crystal & space group & functional & bulk resistivity at room temperature [uOhm cm] & expt. \\
\hline
hafnium zirconium boride HfZr$_{2}$B$_{6}$ & P6/mmm & r²SCAN & 5 & - \\
barium platinum silicide BaPtSi & P2$_{1}$3 & PBEsol with spin–orbit coupling & 43 & - \\
NiAs-type CuSn & - & PBEsol with spin–orbit coupling & 6 & - \\
Zr$_{3}$Rh$_{4}$ intermetallic & R$\bar{3}$ & r²SCAN & 140 & - \\
Y$_{4}$CN & Imma & r²SCAN & 54 & - \\
CrIr$_{3}$ intermetallic & Pm$\bar{3}$m & PBEsol & 8 & - \\
cubic Laves phase YbCo$_{2}$ & - & PBEsol & 17 & - \\
YPt2B2C & I4/mmm & PBEsol with spin–orbit coupling & 48 & - \\
VIr$_{3}$ intermetallic & Pm$\bar{3}$m & PBEsol with spin–orbit coupling & 13 & - \\
MnCu7 & Fm-3m & PBEsol & 8 & - \\
Fe$_{3}$Pt$_{2}$ intermetallic & P4/mmm & PBEsol & 5 & - \\
niobium palladium phosphide Nb$_{5}$Pd$_{4}$P$_{4}$ & I4/m & r²SCAN & 70 & - \\
Ta$_{3}$MnRu$_{4}$ intermetallic & Pmmm & PBEsol & 54 & - \\
Ca3Ir4Ge4 & I-43m & r²SCAN & 180 & resistivity 400 μΩ cm (polycrystal, 300 K, four-probe) \\
LaPdTl intermetallic & P$\bar{6}$2m & r²SCAN & 71 & - \\
Cu$_{3}$AsSe$_{4}$ & P$\bar{4}$3m & r²SCAN & 47 & - \\
fluorite-type thulium dihydride & - & r²SCAN & 14 & - \\
niobium aluminum telluride Nb$_{6}$AlTe & Pm$\bar{3}$ & PBEsol with spin–orbit coupling & 170 & - \\
hafnium nickel silicide HfNi$_{2}$Si$_{2}$ & I4/mmm & PBEsol with spin–orbit coupling & 12 & - \\
strontium platinum antimonide SrPtSb & P$\bar{6}$m2 & r²SCAN & 25 & - \\